Compound, Case, Functional, Computed minimum direct band gap [eV], lab value
B-tantalum pentoxide, +1.5% [100] uniaxial strain, r²SCAN, 3.685, "unstrained Ta2O5 (Amm2): band gap = 4.0 eV (powder, diffuse reflectance)"